With PET-OMat-S (machine-learned potential), we obtain for the (11-20) face of Ta2MoN3 [P-6m2] (t_film = 8.7 Å) a specific surface energy of 2.17 J/m^2.

Calculations on the (001) surface of BiInS3 [Pnma] (13.0 Å film) with HISS yield a calculated E_g^dir of 3.015 eV. Experimentally, BiInS3 (Pnma) has a band gap of 1.3 eV (film, 500 nm, optical absorption).

Calculations on TiHf2PtSe8 [P2/m] with rev-vdW-DF2 yield an atomic volume of 23.3 Å3/atom.

With PET-OMat-S (machine-learned potential), we obtain for Sc3GeS2 [P-3m1] a VRH shear modulus G of 42.26 GPa, an E_VRH of 108.3 GPa, a C11 of 124.4 GPa, a C12 of 50.42 GPa, a C13 of 65.42 GPa and a C33 of 135.4 GPa.

Calculations on the Si(Ga) defect (site 1 of 2) in ordered In0.5Ga0.5As [R3] (12.5% Si doping) with r2SCAN yield an a of 10.23 Å, a c lattice constant of 12.46 Å, an average bond length at the dopant site (4 nearest neighbors) of 2.428 Å and a change in cell volume per atom of 0.066 %.

With HSE06, we obtain for a neutral O interstitial in Ca3MnNiO6 [R-3c] (44-atom cell) (remark: not the ground state) a calculated maximum bandgap in the neighbourhood of the Fermi energy of 3.786 eV, a calculated HOMO-LUMO energy gap ΔE_HL of 3.786 eV, a total magnetic moment per cell of 20 μ_B and a largest atomic spin magnetic moment of 2.701 μ_B.

Calculations on IrCo7Si8 [R3] with r2SCAN yield a mean density of states in a window of roughly ±0.4 eV centred on E_F of 0.408 states/eV per atom.

Calculations on a neutral Hf vacancy in Hf2MnIr [Fm-3m] (32-atom cell) with r2SCAN yield an average displacement of first-nearest-neighbor atoms away from the defect site of 0.055 Å and a largest displacement magnitude among host-lattice atoms of 0.104 Å.

With PBEsol, we obtain for the (010) face of Cd3Se2Te [Imm2] (t_film = 13.2 Å) a calculated energy gap of 0.96 eV.

Calculations on the Ga(Al) defect in Y4AlS3 [Cmmm] (1 out of 4) with r2SCAN+SOC yield a mean density of states in a window of roughly ±0.4 eV centred on E_F of 0.338 states/eV per atom.

With MACE-MPA-0 (machine-learned potential), we obtain for SrLa2 [I4/mmm] a ΔE_f of 0.07 eV/atom.

Calculations on the La(Y) defect (next to 6 S) in Y6Se2S3 [C2/m] (1 out of 18) with PBEsol yield a mean density of states in a window of roughly ±0.4 eV centred on E_F of 0.599 states/eV per atom.

Calculations on Ni3Cd4 [I4/mmm] with PET-OMat-S (machine-learned potential) yield a VRH shear modulus G of 25.22 GPa, an E_VRH of 69.28 GPa, a highest Γ-point phonon frequency of the simulation cell of 198.9 1/cm, a Poisson's ratio (Voigt–Reuss–Hill average) of 0.374, an isotropic aggregate V_P of 3.688 km s⁻¹ and a v_t (polycrystal) of 1.656 km s⁻¹.

Calculations on Pb8Cd2Te3SSe6 [Pm] with PBEsol yield a calculated energy gap of 0.45 eV.

Calculations on a neutral Ba vacancy (site 1 of 2) in LiBa3Nb2O9 [P-3m1] (45-atom cell, from the pure elements) with MACE-MPA-0 (machine-learned potential) yield a formation enthalpy of 9.60 eV.

With HSE06, we obtain for the (110) face of Ta8Ag [I4/mmm] (t_film = 13.6 Å) (remark: doubtful: it includes the strain energy of another functional's geometry) a specific surface energy of 3.04 J/m^2.